Computed values

orthorhombic Hf₃O₈Zr in Amm2, N substituting for O (site 2 of 6), site fraction 1/16
functional: PBE0@PBE
calculated largest gap near EF: 3.429 eV
calculated ε(lowest unoccupied) − ε(highest occupied): 2.267 eV
total magnetic moment per cell: 1 μB
largest atomic spin magnetic moment: 0.225 μB

In4AlP2As3 in I-4m2, (100) surface, 6.3 Å film
functional: vdW-DF-cx
EA: 4.65 eV

monoclinic Al₂Ga₃PSb₄ in Cm
functional: GGA-PBE
mass density: 4.626 g cm⁻³
⟨dNN⟩: 2.572 Å
a-axis lattice constant: 22.34 Å
cell parameter along the b axis: 4.303 Å
c: 6.060 Å
∠(a, c) of the conventional cell: 105.7 degrees

monoclinic AsIn₅P₄ in Cm, neutral In-site vacancy (site 3 of 5), cell size N_atoms = 30
functional: LDA
largest atomic spin magnetic moment: 0.275 μB

monoclinic MoSSe in Cm, atomically thin sheet, 2 monolayers
functional: r²SCAN+D3(BJ)
remark: doubtful
E_vac − E_VBM: 5.43 eV

rock-salt SeTb, (110) facet, 4.1 Å thick layer
functional: GGA-PBEsol
γ_surf: 1.00 J/m²

rhombohedral GaInSe₂ in R3m, atomically thin sheet, 2 monolayers
functional: rVV10
cleavage energy Ecl: 0.34 J/m²

tetragonal MoSi₄W in P4/mmm
functional: optB88-vdW
electronic density of states near the Fermi level (within about 0.2 eV): 0.086 states/eV per atom

rhombohedral In₂SeTe in R3m, atomically thin sheet, 2 monolayers
functional: PBE+D3(BJ)
remark: doubtful
E_vac − E_VBM: 5.07 eV

hexagonal FeNi in P6̄m2, (112̄0) facet, 4.9 Å thick layer
functional: GGA-PBEsol
electron work function: 4.38 eV

FeB-type SiTi in Pnma, neutral B interstitial, Ti-rich limit, 32-atom supercell
functional: PET-OMat-S (machine-learned potential)
defect formation energy: 1.19 eV

orthorhombic Co₂NiSi₃Ti₃ in Amm2
functional: GGA-PBE
electronic density of states near the Fermi level (within about 0.2 eV): 0.747 states/eV per atom

rhombohedral CuGaTe₂ in R3̄m, (112̄0) facet, 8.1 Å thick layer
functional: rSCAN
remark: doubtful: it includes the strain energy of another functional's geometry
γ_surf: 0.35 J/m²

Mg3Zn3S5Se in P3m1, Li substituting for Zn (site 3 of 3), 1 in 9
functional: PET-MAD-S 1.6+D3(BJ) (machine-learned potential)
ΔE_sub: 0.26 eV

tetragonal GeO₄Si in P4̄2₁m, (100) facet, 8.7 Å thick layer
functional: HSE06@PBE
calculated energy gap: 4.65 eV

tetragonal Cu₂S₂Sr in I4/mmm, P substituting for S, site fraction 1/10
functional: GGA-PBEsol
a-axis lattice constant: 3.762 Å
c: 12.18 Å
average distance from the impurity site to the 4 nearest atoms: 2.298 Å
relative change in volume per atom: 0.537 %

monoclinic BiS₃Sb₃Te₃ in Cm
functional: PBE+D3(BJ)
a-axis lattice constant: 7.115 Å
cell parameter along the b axis: 4.103 Å
c: 19.22 Å
mass density: 6.283 g cm⁻³
⟨dNN⟩: 2.869 Å
average bond length from S to its 3 closest atoms: 2.777 Å

B3 AlP, neutral P-site vacancy, cell size N_atoms = 54
functional: GGA-PBE
remark: doubtful: the moment doesn't fit the electron count, so bands are partly filled on this k-mesh
calculated largest gap near EF: 1.123 eV
calculated ε(lowest unoccupied) − ε(highest occupied): 0.000 eV
experiment: undoped AlP (F-43m): band gap = 2.45 eV (300 K, indirect absorption edge)

cubic Ge₄Si₃Sn in P4̄3m
functional: GGA-PBE
ΔEf: 0.07 eV per atom

Au, thin film exposing the (111) face, t ≈ 12 Å, outermost Au atoms replaced with Ni
functional: GGA-PBEsol
remark: doubtful
magnetic moment per atom: 0.25 Bohr magnetons per atom

Sn3SiS8 in C2
functional: HSE06
remark: doubtful: it includes the strain energy of another functional's geometry
energy of mixing ΔE_mix (reference states: SnS₂ and SiS₂, both in space group I4̄2d): -4.151 meV/atom

BeCdZnSe3 in P3m1, (11-20) surface, 7.9 Å film
functional: GGA-PBEsol
EA: 3.84 eV

trigonal Li₂Mg₂O₅Sr₂ in P3̄m1, neutral Sr-site vacancy, cell size N_atoms = 33
functional: WC
calculated largest gap near EF: 3.596 eV
calculated ε(lowest unoccupied) − ε(highest occupied): 0.000 eV

monoclinic Hf₂NbO₈Ti in C2/m
functional: GGA-PBE
magnetic moment per atom: 0.08 Bohr magnetons per atom

trigonal Mg₂O₃Zn in P3̄m1, (101̄0) facet, 10.4 Å thick layer
functional: r²SCAN+D4
E_vac − E_VBM: 4.02 eV

monoclinic Pt₃S₂Se₄ in C2/m, atomically thin sheet, 2 monolayers
functional: r²SCAN+D3(BJ)-ATM
calculated Eg^dir: 1.006 eV

monoclinic Mo₂Pt₆W in C2/m, neutral W antisite on the Mo site, supercell size: 27 atoms, reference: pure elements
functional: GGA-PBEsol
defect formation energy: 0.08 eV

TiAlSi in Pm
functional: GGA-PBEsol
mass density: 3.860 g cm⁻³
⟨dNN⟩: 2.591 Å
average bond length from Si to its 8 closest atoms: 2.657 Å
average bond length from Al to its 8 closest atoms: 2.669 Å

SnSiO4 in Cmmm, neutral O vacancy (3-fold site), 24-atom cell
functional: GGA-PBE
maximum displacement of a host atom from its unrelaxed position: 0.236 Å

trigonal AlAuSn₂ in P3̄m1, (112̄0) facet, 4.5 Å thick layer
functional: GGA-PBEsol
γ_surf: 0.66 J/m²

PtCuSn2 in P-6m2, neutral Sn vacancy (next to 6 Pt), 32-atom cell
functional: GGA-PBE
electronic density of states near the Fermi level (within about 0.4 eV): 0.404 states/eV per atom

rhombohedral C₂LiMo in R3̄m, W substituting for Mo, site fraction 1/7
functional: r²SCAN
electronic density of states near the Fermi level (within about 0.4 eV): 0.344 states/eV per atom